Compound; Space group; System; Theory; Remark; Vacuum work function [eV]; measured
AlCuAg(100) surface; C2/m, No. 12; 6.6 Å thick; DFT (PBEsol); -; 4.64; -
sodium iron arsenide(100) surface; P4/nmm, No. 129; 9.7 Å thick; DFT (PBEsol); doubtful; 3.46; NaFeAs (P4/nmm): work function 2.45 eV (on the (001) face, by laser photoemission, on a cleaved crystal)
A15 tantalum(001) surface; -; 3.3 Å thick; revPBE; -; 4.21; Ta (Im-3m): work function 4.15 eV (single crystal, (001) face)
Hf3C2N(001) surface; I4/mmm, No. 139; 13.7 Å thick; AM05; -; 3.01; -
trigonal Te; P3121; (0001) surface, 9.9 Å film; DFT (PBEsol); -; 4.39; Te (P3121): work function 4.7 eV (contact potential)
copper; -; (111)-oriented slab, ~10 Å thick, outermost Cu replaced by Ir; revPBE; -; 5.61; -
WSSe; R3m, No. 160; isolated sheet, number of layers: 5; DFT (PBE); doubtful; 5.61; -
MoTiN2(10-10) surface; P-3m1, No. 164; 4.9 Å thick; DFT (PBEsol); -; 4.39; -
ZrHfN(100) surface; Pmn2_1, No. 31; 6.6 Å thick; DFT (PBE); -; 3.18; -
Nb2TiHf3N6(100) surface; C2/m, No. 12; 13.4 Å thick; DFT (r2SCAN); -; 2.40; -
IrPd3; P21/m; (010) surface, 5.8 Å film; DFT (LDA); -; 5.40; -
L10 AuAg; P4/mmm; (110) surface, 8.2 Å film; DFT (PBE); -; 4.57; -
Cd2PCl; P3m1, No. 156; isolated sheet, number of layers: 3; PBEsol+D3; doubtful; 4.27; -
TiZrCN; P4/mmm; (110) surface, 6.7 Å film; DFT (r2SCAN); -; 2.94; -
Hf3SnS4Se2Te2; -; sheet; DFT (PBE); doubtful; 5.31; -
cesium hexachloroiridate(IV); Fm-3m, No. 225; (111) surface plane, 5.8 Å thick; DFT (PBEsol); -; 5.58; -